Experiment gives FeBr2 (P-3m1) a formation enthalpy of -59.6 kcal/mol, or -0.862 eV/atom. When FeBr2 (P-3m1) is calculated with revPBE+D3 (remark: D3 may have made this false), the ΔH_f is -0.52 eV per atom. As measured, YGa2 (P6/mmm) has a volume of 21.10 Å³/atom (diffraction). We ran r2SCAN+D4 on hexagonal intermetallic YGa2 (P6/mmm, no. 191) and found that its volume per atom is 20.6 Å^3/atom. Experiment gives CaO5SiSn (C2/c) a static permittivity of 11.4 (polycrystal, microwave dielectric measurement). When malayaite (CaO5SiSn) is calculated with PBE+D3, the total (electronic + ionic) dielectric constant is 22.4. In the lab, TaCl4 (C2/m) shows a volume of 24.57 Å³/atom (diffraction). When monoclinic TaCl4 (tantalum chloride) (C2/m, no. 12) is calculated with r2SCAN+D4, the volume per atom is 25.0 Å^3/atom.